DFT results

Sc2SiSe [R-3m, no. 166], uniaxial [11-20] strain of +3% by SevenNet-0 (machine-learned potential) => E(ε) − E(0) 2.434 meV per atom, uniaxial normal stress (compression negative) 1.262 GPa
OsGa2 [Fddd] by DFT-PBEsol => Hill shear modulus 104.6 GPa, VRH Young's modulus 268.1 GPa, ν_VRH 0.281, longitudinal sound velocity vl (polycrystalline) 5.139 km s⁻¹, shear sound speed (polycrystalline) 2.836 km s⁻¹
Zn2InSb2 [P-3m1, no. 164] by DFT-PBEsol (remark: without LO-TO splitting) => ω_max(Γ) 152 cm⁻¹
B1 NaCl, ε_biax = +2.25% in the (110) plane by GW (G0W0@PBE) => computed minimum direct energy gap 7.839 eV [measured: unstrained NaCl (Fm-3m): band gap = 8.5 eV]
Ag10AlCd [C2/m, no. 12] by DFT (LDA) => density of electronic states g(E) within roughly 0.4 eV on either side of the Fermi level 0.285 states/eV per atom
Lu3RuGa2Zn3 [P-62m, no. 189] by DFT-PBEsol => bulk modulus K 93 GPa
RbNaZnS2 [C2/c] by HSEsol => computed minimum direct energy gap 3.278 eV
In2GeS [Fdd2] by DFT-r2SCAN => unit cell dimension a 8.498 Å, b lattice parameter 8.498 Å, c-axis length 12.32 Å, density 4.993 g/cm3, average nearest-neighbour interatomic distance 2.610 Å